Simulation summary

hexagonal LaPt5 (P6/mmm) | PBE | volume: 19.1 Å³/atom; vs experimental value: volume = 18.42 Å³/atom (diffraction)
WMoO6 (P21/m), P21/m order with 33% unlike pairs | rev-vdW-DF2 | volume: 12.7 Å³/atom
CdI2-type MgI2, (0001) in-plane biaxial strain of +0.8% | HSE03 | computed band gap: 4.17 eV
hexagonal BaZnCO3F2 (P63/m), (10-10) in-plane biaxial strain of -1.5% | PET-OMat-S (machine-learned potential) | energy relative to the unstrained cell: 1.639 meV/atom | mean in-plane stress, positive in tension: -1.356 GPa
tetragonal Gd2O2Se (I4/mmm), in the Gd2O2Te lattice | MACE-MPA-0+D3(BJ) (machine-learned potential) | lowest optical phonon at the zone centre (negative if imaginary): 36.35 cm⁻¹
trigonal Mg4CdZnO6 (P-3m1), +2% uniaxial strain parallel to [11-20] | SevenNet-0 (machine-learned potential) | volume: 10.5 Å³/atom
Ni9Al2Ge (P4/mmm), +2.25% biaxial strain in the (100) plane, other dimensions held | PBEsol (remark: doubtful) | density of states within about 0.4 eV of the Fermi level: 0.807 states/eV per atom | spin polarisation near the Fermi level: -24.73 %
monoclinic Ag2In2Si (Cm), at a pressure of 8 GPa | LDA | computed band gap: 0.00 eV